We ran TPSS on Sn<sub>2</sub>Cu<sub>3</sub>Ag<sub>3</sub> (space group R3m, no. 160) and found that its density of states N(E) averaged over approximately E<sub>F</sub> ± 0.2 eV is 0.224 states/eV per atom.
When SnFe<sub>2</sub>Zr (space group Fm-3m, no. 225) is calculated with WC, the calculated band-gap energy is 0.00 eV.
When Pd<sub>2</sub>PtMn (space group P4/mmm, no. 123) is calculated with r2SCAN, the density of states N(E) averaged over approximately E<sub>F</sub> ± 0.2 eV is 0.714 states/eV per atom, the average electron speed at the Fermi level is 4.675 10⁵ m/s, the spin polarization near the Fermi level is -19.88 % and the largest on-site spin moment is 4.162 μB.
When Mg<sub>8</sub>S<sub>5</sub>Se<sub>2</sub>Te (space group P3m1, no. 156) is calculated with HSE06, the atomic volume is 24.7 A^3/atom.
We ran MACE-MPA-0 (machine-learned potential) on CoN (space group P-6m2, no. 187) and found that its formation enthalpy is 0.34 eV atom⁻¹.
We ran PBEsol on In<sub>3</sub>ScS<sub>6</sub> (space group R-3, no. 148) (remark: doubtful) and found that its orientationally averaged effective hole mass (harmonic average) is 0.876 m_e.
We ran OFR2 on SbTeSe<sub>3</sub> (space group P2<sub>1</sub>/m, no. 11) (6 GPa) and found that its calculated band-gap energy is 0.00 eV.
We ran LDA on Ge8SiC7 (space group P3m1) and found that its atomic volume is 12.9 A^3/atom.
We ran GAM on Al<sub>2</sub>Cu<sub>4</sub>Y (space group I4/mmm, no. 139) ((001) in-plane biaxial strain of -2.4%) and found that its density of states N(E) averaged over approximately E<sub>F</sub> ± 0.2 eV is 0.367 states/eV per atom, its E<sub>strained</sub> − E<sub>unstrained</sub> is 16.23 meV/atom and its half-trace of the in-plane stress tensor (compression negative) is -7.107 GPa.
When Pd<sub>3</sub>Ni<sub>5</sub>Nb (space group Imm2, no. 44) is calculated with PBEsol, the density of states N(E) averaged over approximately E<sub>F</sub> ± 0.2 eV is 1.171 states/eV per atom, the spin polarization near the Fermi level is -19.74 % and the largest on-site spin moment is 0.203 μB.
We ran PBEsol on Hf<sub>4</sub>CN (space group Cmmm, no. 65) and found that its formation enthalpy is -1.04 eV atom⁻¹.
When Bi<sub>2</sub>Se<sub>2</sub>Te (space group R3m, no. 160) is calculated with PBE0, the calculated band-gap energy is 1.33 eV. As measured, Bi2Se2Te (alloy, R-3m) has a band gap of 0.25 eV (ARPES at 10-80 K).
When ScZr<sub>2</sub>N (space group P6<sub>3</sub>/mmc, no. 194) is calculated with AM05 (remark: doubtful: it includes the strain energy of another functional's geometry), the formation enthalpy is -1.02 eV atom⁻¹.
When CuLaGe (space group P-6m2, no. 187) is calculated with r2SCAN, the atomic volume is 22.0 A^3/atom.
We ran WC on Pd<sub>3</sub>Cu<sub>3</sub>V<sub>2</sub> (space group Fmmm, no. 69) and found that its calculated band-gap energy is 0.00 eV.
When PtCr<sub>2</sub>WP (space group P4/mmm, no. 123) is calculated with PBEsol, the bulk modulus is 155 GPa.
When Ti<sub>4</sub>C<sub>2</sub>PSe (space group P-6m2, no. 187) is calculated with PBEsol, the density of states N(E) averaged over approximately E<sub>F</sub> ± 0.2 eV is 0.399 states/eV per atom, the G<sub>H</sub> is 134.1 GPa, the Young's modulus (Voigt–Reuss–Hill average) is 325.5 GPa, the c<sub>11</sub> is 328.2 GPa, the c<sub>12</sub> is 100.3 GPa and the c<sub>13</sub> is 122.5 GPa.
We ran PBEsol on Pd<sub>2</sub>Mo<sub>2</sub>GeSi (space group Pmc2<sub>1</sub>, no. 26) and found that its formation enthalpy is -0.32 eV atom⁻¹.
When In<sub>2</sub>AgNi<sub>2</sub>Pd<sub>3</sub> (space group R3m, no. 160) is calculated with r2SCAN, the density is 10.51 g/cc, the average nearest-neighbor distance ⟨d<sub>NN</sub>⟩ is 2.685 Å, the a-axis length is 4.421 Å, the unit-cell parameter c is 21.68 Å and the first-shell ⟨d⟩ at the Ni site is 2.814 Å.
We ran PBEsol on rock-salt YN (space group Fm-3m, no. 225) (under +1.12% shear between [001] and [110]) and found that its E<sub>strained</sub> − E<sub>unstrained</sub> is 0.710 meV/atom and its σ<sub>shear</sub> is 1.416 GPa.
We ran M06-SX on InBPAs (space group R3m, no. 160) (using the GaBPAs cell parameters) and found that its calculated band-gap energy is 0.00 eV.
We ran r2SCAN on SrRh2SiGe (space group I4mm) and found that its density of states N(E) averaged over approximately E<sub>F</sub> ± 0.2 eV is 0.280 states/eV per atom and its relative total energy (Cm phase taken as zero) is -2.95 meV/atom.
When Cu<sub>2</sub>BeGeS<sub>4</sub> (space group I-4, no. 82) is calculated with PBEsol, the orientationally averaged effective hole mass (harmonic average) is 0.433 m_e.
We ran r2SCAN on 2H-ScCuO2 (space group P63/mmc) (+1.5% uniaxial strain along [0001], other dimensions held) and found that its effective mass of electrons is 1.09 m_e.
We ran r2SCAN on Fe<sub>4</sub>TaHf (space group P-3m1, no. 164) and found that its atomic volume is 14.0 A^3/atom.
When InAlTe2 (space group R-3m) is calculated with SevenNet-0 (machine-learned potential), the atomic volume is 29.5 A^3/atom.
We ran r2SCAN on MoSr<sub>3</sub>O<sub>6</sub> (space group P2<sub>1</sub>/c, no. 14) and found that its shortest O–X distance (X in the first shell) is 1.924 Å and its distance from O to its farthest first-shell neighbor is 1.943 Å.
When Ga<sub>2</sub>La (space group P6/mmm, no. 191) (uniaxial strain ∥ [1-100]: +2%, transverse dimensions constant) is calculated with HSE06 (remark: without LO-TO splitting), the top zone-centre optical mode is 243 cm⁻¹.
We ran r²SCAN+D3(BJ) on CH<sub>4</sub>N<sub>2</sub>Se (space group P4/nmm, no. 129) and found that its calculated band-gap energy is 4.03 eV.
When Cu<sub>5</sub>Co<sub>6</sub>Nb (space group Cmmm, no. 65) (using the NbCo<sub>6</sub>Al<sub>5</sub> cell parameters) is calculated with PBEsol, the net spin moment is 0.46 μB per atom.
When Cu<sub>3</sub>SnO<sub>4</sub> (space group Pc, no. 7) is calculated with HSE06, the largest on-site spin moment is 0.580 μB.
We ran mBEEF on Al<sub>3</sub>Pd<sub>2</sub>Gd (space group P6/mmm, no. 191) and found that its density of states N(E) averaged over approximately E<sub>F</sub> ± 0.2 eV is 0.439 states/eV per atom, its spin polarization near the Fermi level is -10.84 % and its largest on-site spin moment is 6.934 μB.